{"formula": "Zn₂SeS", "sg": "Cm, no. 8", "xc": "LDA", "calculated band gap [eV]": 1.57}
{"formula": "GeHf₂N₄", "sg": "Pm, no. 6", "xc": "r²SCAN", "calculated band gap [eV]": 1.86}
{"formula": "wurtzite ZnO", "sg": "P63mc", "xc": "HSE06@PBE", "calculated band gap [eV]": 2.45, "expt.": "band gap = 3.37 eV (wurtzite, bulk)"}
{"formula": "antimonselite (diantimony triselenide)", "case": "nanosheet, 1-layer slab", "xc": "PBE0@PBE", "calculated band gap [eV]": 1.98, "expt.": "bulk Sb2Se3 (Pnma): band gap = 1.2 eV (300 K)"}
{"formula": "InAl₂P₃", "case": "(010) slab, ~12 Å slab cut parallel to the {110} planes of the cubic parent structure", "xc": "HSE06@PBE", "calculated band gap [eV]": 1.79}
{"formula": "KCl", "case": "(110) film, about 9 Å thick, with Cs for the outermost K", "xc": "HSE06@PBE", "calculated band gap [eV]": 5.07}
{"formula": "BaSrHfSnO6", "sg": "I-4", "xc": "HSE06@PBE", "calculated band gap [eV]": 5.89}
{"formula": "SiSSe", "sg": "P3m1, no. 156", "case": "nanosheet, 1-layer slab", "xc": "HSE", "calculated band gap [eV]": 1.41}
{"formula": "GaAlO3", "sg": "Cc", "case": "(010) surface, 11.2 Å film", "xc": "GGA-PBE", "calculated band gap [eV]": 3.10, "expt.": "GaAlO3 (alloy, R-3c): band gap = 6.45 eV (film, XPS energy-loss onset)"}
{"formula": "SnPbSi₂Ge₄", "sg": "I4̄, no. 82", "xc": "HSE03", "calculated band gap [eV]": 0.34}
{"formula": "HfTiGeSi₃", "sg": "C2, no. 5", "case": "(100) facet, 8.7 Å thick", "xc": "LDA", "calculated band gap [eV]": 0.00}
{"formula": "SnCd₂Se₂Te", "sg": "P3̄m1, no. 164", "case": "(112̄0) facet, 4.2 Å thick", "xc": "PBE+D3", "calculated band gap [eV]": 1.40}
{"formula": "LuVS₆", "sg": "Pm, no. 6", "xc": "vdW-DF-cx", "calculated band gap [eV]": 0.00}
{"formula": "Sc4Sb3AsSe8Te4", "sg": "R3m", "xc": "r2SCAN+D3(BJ)", "calculated band gap [eV]": 0.70}
{"formula": "Na₄ZrCO₆", "sg": "C2, no. 5", "case": "(100) facet, 4.7 Å thick", "xc": "HSE06@PBE", "calculated band gap [eV]": 3.93}
{"formula": "GeSiO4", "sg": "C2221", "case": "(110) surface, 10.2 Å film", "xc": "HSE06@PBE", "calculated band gap [eV]": 5.68}
{"formula": "nickel (Ni)", "case": "(001) facet, 6.9 Å thick", "xc": "LDA", "calculated band gap [eV]": 0.00, "expt.": "bulk Ni (Fm-3m): band gap = 0 eV (a metal, no gap)"}
{"formula": "cubic boron monoarsenide", "case": "(110) facet, 15.3 Å thick", "xc": "GGA-PBE", "calculated band gap [eV]": 0.31, "expt.": "BAs (cubic, F-43m): band gap = 2.1 eV (single crystal, (110) face, approximate, interior of cleaved surface, p-type, possible tip-induced band bending, scanning tunnelling spectroscopy)"}
{"formula": "orthorhombic BaCl2", "sg": "Pnma", "case": "(001) surface, 18.7 Å film", "xc": "HSE06@PBE", "calculated band gap [eV]": 6.40}
{"formula": "monoclinic gallium sesquioxide", "case": "(100) facet, 11.9 Å thick", "xc": "GGA-PBEsol", "calculated band gap [eV]": 2.21, "expt.": "bulk Ga2O3 (β, C2/m): optical gap = 4.7 eV (single crystal, (100) face, UV transmission)"}
{"formula": "Sc₂ZnAl", "sg": "Fm3̄m, no. 225", "case": "(110) facet, 9.4 Å thick", "xc": "GGA-PBEsol", "calculated band gap [eV]": 0.00}
{"formula": "RuCo₅", "sg": "P2/m, no. 10", "case": "(001) facet, 6.2 Å thick", "xc": "GGA-PBE", "calculated band gap [eV]": 0.00}
{"formula": "IrCoGeSi", "case": "(100) film, about 14 Å thick (on the ordered crystal's own axes)", "xc": "GGA-PBEsol", "calculated band gap [eV]": 0.00}
{"formula": "Sc3CuS3TeSe", "sg": "P-6", "xc": "HSEsol", "calculated band gap [eV]": 1.76}